crystal; space group; functional; average volume per atom [A^3/atom]; measured
monoclinic ZnFeO4; P2/c; r2SCAN; 9.8; -
hexagonal TaS2; P63mc; vdW-DF3-opt2; 19.0; TaS2 (Fmm2): volume = 35.06 Å³/atom (diffraction)